Calculated properties

Compound, Space group, System, Theory, Remark, Result, observed
CaLi2, Fd-3m, on the lattice of CaAl2, AM05, -, average DOS within approximately ±0.2 eV of the Fermi level 0.831 states/eV per atom, -
Nb2VZn, P4/mmm, -, optB88-vdW, -, average DOS within approximately ±0.2 eV of the Fermi level 0.874 states/eV per atom; mean carrier speed at the Fermi energy 3.327 10⁵ m/s, -
Au3GaSb2, I4/mmm, on the lattice of Au3InSb2, SG4, -, average DOS within approximately ±0.2 eV of the Fermi level 0.420 states/eV per atom, -
V2AlC MAX phase, P63/mmc, uniaxially strained by +1.5% along [1-100], r2SCAN, -, average DOS within approximately ±0.2 eV of the Fermi level 0.554 states/eV per atom; energy relative to the unstrained structure 2.504 meV per atom; applied uniaxial stress (σ > 0 for tension) 4.616 GPa, -
LaY2Sn, P4mm, -, HSE06, -, average DOS within approximately ±0.2 eV of the Fermi level 0.647 states/eV per atom; mean carrier speed at the Fermi energy 3.759 10⁵ m/s, -
Ti2GaN, R-3m, "+0.75% shear, axes [1-100] and [0001]", HSE06, -, average DOS within approximately ±0.2 eV of the Fermi level 0.290 states/eV per atom; mean carrier speed at the Fermi energy 4.333 10⁵ m/s; energy relative to the unstrained structure 0.229 meV per atom; shear component of the stress tensor 0.760 GPa, -
Co2FeAl, Fm-3m, uniaxially strained by -2.4% along [001], MVS, -, average DOS within approximately ±0.2 eV of the Fermi level 0.496 states/eV per atom; mean carrier speed at the Fermi energy 4.393 10⁵ m/s; spin polarisation near the Fermi level -32.88 %; maximum spin magnetic moment on a single atom 2.977 μB, "CoFe0.5Al0.5 (Pm-3m): ordered moment = 2.68 μB (film, 10 nm, for Fe, 300 K, XMCD sum rules)"
MoPt2Ni, P4/mmm, -, r2SCAN, -, average DOS within approximately ±0.2 eV of the Fermi level 1.014 states/eV per atom; mean carrier speed at the Fermi energy 4.159 10⁵ m/s, -
NbGa, Cmcm, -, HSEsol, "doubtful: the average over energy may be far from the value at the Fermi level itself, and can even change the other way", average DOS within approximately ±0.2 eV of the Fermi level 0.186 states/eV per atom, -
NiAl3, C2/m, uniaxially strained by +1% along [100], HSE06, doubtful: it relaxed to a cell whose proportions differ from the given one's by over 8%, average DOS within approximately ±0.2 eV of the Fermi level 0.299 states/eV per atom; mean carrier speed at the Fermi energy 8.913 10⁵ m/s; energy relative to the unstrained structure 0.975 meV per atom; applied uniaxial stress (σ > 0 for tension) 1.780 GPa, -
WTi, P42/mmc, -, r2SCAN, -, average DOS within approximately ±0.2 eV of the Fermi level 0.947 states/eV per atom, -
MnCoNiZn, F-43m, -, WC, -, average DOS within approximately ±0.2 eV of the Fermi level 0.499 states/eV per atom; mean carrier speed at the Fermi energy 2.167 10⁵ m/s; spin polarisation near the Fermi level 66.86 %; maximum spin magnetic moment on a single atom 2.753 μB, -
Au2AgZn, P4/mmm, -, PBEsol, -, average DOS within approximately ±0.2 eV of the Fermi level 0.272 states/eV per atom; mean carrier speed at the Fermi energy 10.46 10⁵ m/s, -
delafossite PtCoO2, -, -, MS2, -, average DOS within approximately ±0.2 eV of the Fermi level 0.133 states/eV per atom, -
NbAl, P-6m2, -, optB88-vdW, -, average DOS within approximately ±0.2 eV of the Fermi level 0.762 states/eV per atom; mean carrier speed at the Fermi energy 4.551 10⁵ m/s, -
Rh3Ni2, C2/m, -, HSE06, -, average DOS within approximately ±0.2 eV of the Fermi level 0.849 states/eV per atom, -